Benchmark for HoMnGe (Pnma)

Volume
- measured: 19.36 Å³/atom (diffraction)
- calculated, r2SCAN: 19.5 Å³/atom
- calculated, PBE: 19.08 Å³/atom